Calculated properties

ScAgZnAl in F-43m, (001) in-plane biaxial strain of +2% | PBEsol | lowest optical phonon at the zone centre (negative if imaginary) 118.2 cm⁻¹
ordered Ge0.7Si0.3 in R3m | GFN1-xTB (tight binding) | elastic constant C33 132.4 GPa | elastic constant C44 33.58 GPa | Poisson's ratio (Hill average) 0.283 | Vickers hardness (empirical estimate) 5.616 GPa | longitudinal speed of sound in a polycrystal 5.430 km/s | transverse speed of sound in a polycrystal 2.988 km/s
MgBeSn2P2As2 in P1, under biaxial strain of +3% in the (001) plane, other dimensions fixed | PBEsol | theoretical band gap 0.6 eV
MgAlInS4 in P222 | AM05 | mean electron mass 0.25 electron masses
Mn4GaC in I422 | LDA (remark: not the ground state; doubtful) | lowest optical phonon at the zone centre (negative if imaginary) -123.6 cm⁻¹
C54 titanium digermanide in Fddd, [001] axis strained uniaxially by -1% | r²SCAN | density of states within about 0.2 eV of the Fermi level 0.324 states/eV per atom | energy relative to the unstrained cell 1.408 meV/atom | uniaxial stress, positive in tension -3.121 GPa
Cd3Se2Te in P3m1, (0001) in-plane biaxial strain of +1.5% | WC | energy relative to the unstrained cell 3.173 meV/atom | mean in-plane stress, positive in tension 1.094 GPa
YZn3Cu2 in Cmmm | PET-OMat-S (machine-learned potential) | energy of formation -0.3 eV per atom
Ca2C4N4SeS3 in P1 | HSE06 | highest zone-centre vibration of the computed cell 2131 cm⁻¹
MgHgZn2S4 in P-4m2 | PET-OMAD-S+D3(BJ) (machine-learned potential) | energy of formation -0.9 eV per atom
CsYO2 in R-3m | SG4 | lowest optical phonon at the zone centre (negative if imaginary) 54.33 cm⁻¹
CdZrAg in P6_3/mmc | PET-MAD-S 1.6 (machine-learned potential) | shear modulus (Hill average) 39.32 GPa | Young's modulus (Hill average) 103.3 GPa | elastic constant C11 169.0 GPa | elastic constant C12 70.20 GPa | elastic constant C13 53.37 GPa | elastic constant C33 144.1 GPa
RbC2N2Br in C2/m, on the lattice of KC2N2Br | PBEsol | lowest optical phonon at the zone centre (negative if imaginary) -44.77 cm⁻¹
ScNiAl2 in Cmcm | vdW-DF-C09 | volume 16 Å³ per atom
Fe2Pd2Al in R-3m | PBEsol | lowest optical phonon at the zone centre (negative if imaginary) 146.7 cm⁻¹
NiCu2Sn4 in C2/m | HSE06 (remark: without LO-TO splitting) | top optical phonon 233 cm⁻¹
FeCo2PdN in P4/mmm, applied [110]–[001] shear of +3.38% | PBEsol | net moment 1.2 μB per atom
CdZn4SSe4 in R3m | AM05 | energy of formation -0.6 eV per atom
CuIn in P6_3/mmc | LDA | volume 17 Å³ per atom
Ag2B2SSe3 in C2 | r²SCAN | lattice constant a 10.32 Å | lattice constant b 5.817 Å | lattice constant c 5.631 Å | density 5.750 g/cm³ | mean distance to the nearest neighbour 2.152 Å | β of the conventional cell 120.1 °
KLi2As in R3m, at the lattice parameters of KLi2P | HSE06 | theoretical smallest direct gap 0.854 eV
CoRuAu2 in I-4m2, on the lattice of RuRhAu2 | HSE06 | net moment 1.2 μB per atom
MgTi2Pt2 in Immm | PBEsol+DMFT | theoretical band gap 0.0 eV
Sn2GeSi in Pmm2 | SCAN (remark: doubtful: it includes the strain energy of another functional's geometry) | energy of formation 0.1 eV per atom
PtNiSi in P3m1 | PBEsol | density of states within about 0.2 eV of the Fermi level 0.402 states/eV per atom | shear modulus (Hill average) 60.38 GPa | Young's modulus (Hill average) 163.6 GPa | elastic constant C11 321.1 GPa | elastic constant C12 177.0 GPa | elastic constant C13 150.8 GPa
Hf2CoN in Cmcm | r²SCAN | volume 14 Å³ per atom
SiP (silicon phosphide) in R-3m, external pressure of 3 GPa | evGW@r2SCAN | theoretical band gap 0.6 eV [observed: SiP (Cmc21) at ambient pressure: band gap 1.71 eV]
CdGeN2 (cadmium germanium nitride) in I-42d | CAM-B3LYP | theoretical smallest direct gap 5.056 eV
CaSrMgMoO6 in F-43m | r²SCAN | theoretical band gap 2.4 eV
InAl3P3Sb in P3m1 | r²SCAN | lowest optical phonon at the zone centre (negative if imaginary) 51.00 cm⁻¹
Li2MgCl4 in Cmmm | PBEsol | shear modulus (Hill average) 16.62 GPa | Young's modulus (Hill average) 41.03 GPa | highest zone-centre vibration of the computed cell 383.4 cm⁻¹ | Poisson's ratio (Hill average) 0.235 | longitudinal speed of sound in a polycrystal 4.627 km/s | transverse speed of sound in a polycrystal 2.725 km/s
MnCoNiZn in F-43m | HSE06 | theoretical band gap 0.0 eV